| crystal | symmetry | case | experiment | method | remark | result |
|---|---|---|---|---|---|---|
| pyrite-type OsS2 | Pa-3 | - | a = 5.63 Å (C2 (pyrite type), diffraction) | r2SCAN0 | - | lattice parameter along the a axis 5.599 Å |
| AlHfAu2 | Fm-3m | - | a = 6.55 Å (Cu2AlMn type, from two-phase alloy of this nominal composition, X-ray powder diffraction) | rVV10 | - | lattice parameter along the a axis 6.664 Å |
| stibnite Sb2S3 | Pnma | - | - | r2SCAN+D4 | the highest polar mode's | TO(Γ) frequency 346 cm-1 |
| K3B6O10Br | R3m | on the r2SCAN structure | - | G₀W₀@r2SCAN | - | computed smallest direct band-gap energy Eg,dir 8.57 eV |
| C15 Mo2Zr | - | - | volume 18.15 Å³/atom (diffraction) | PET-OMat (a learned potential that was trained on PBE), at its own relaxed structure and not DFT's | - | V/N 18 A^3/atom |
| MgO | Fm-3m | - | zone-centre LO phonon 725 cm⁻¹ (295 K, from zero of dielectric function, infrared reflectivity fit) | BLYP | - | NAC-corrected ω_max at Γ 675 cm-1; LO phonon frequency at Γ 675 cm-1 |
| zircon-type HoPO4 | - | - | bulk modulus 152 GPa (zircon, single crystal, 300 K, high-pressure single-crystal XRD) | revPBE+D3 | - | B0 148 GPa |
| 312 MAX phase Ti3GeC2 | - | - | - | GGA-PBEsol | the same as without the splitting, since it is a metal in PBEsol | NAC-corrected ω_max at Γ 679 cm-1 |
| fayalite (Fe2SiO4) | - | - | volume 10.96 Å³/atom (296 K, diffraction) | DFT-LDA | - | V/N 10 A^3/atom |
| CrOCl | Pmmn | - | bulk modulus 29 GPa (orthorhombic FeOCl-type layered ambient phase, single crystal, single-crystal x-ray diffraction in diamond anvil cell) | PBE0 | - | B0 27 GPa |
| Ruddlesden-Popper ZrBa2S4 | - | on the r2SCAN+rVV10 structure | - | QSGW with the vertex | - | computed Eg 1.8 eV |
| rock salt EuSe | - | - | zone-centre LO phonon 182 cm⁻¹ (face centered cubic) | r²SCAN | the same as without the splitting, since it is a metal in r²SCAN | NAC-corrected ω_max at Γ 134 cm-1 |
| Sn3NaK3Se8 | P4/nbm | on the r2SCAN+rVV10 structure | Sn3NaK3Se8 (tetragonal): band gap 2.2 eV | DD-r2SCANH with spin-orbit coupling | - | computed Eg 2.9 eV |
| MgFe2O4 | Imma | - | - | r2SCAN+D3 | D3 may have made this false | computed smallest direct band-gap energy Eg,dir 1.22 eV |
| Ag2Gd | I4/mmm | - | - | revPBE | in its own antiferromagnetic order | magnetic moment 0.0 μ_B/atom |
| trirutile CoSb2O6 | - | - | volume 11.14 Å³/atom (diffraction) | r²SCAN | - | V/N 11 A^3/atom |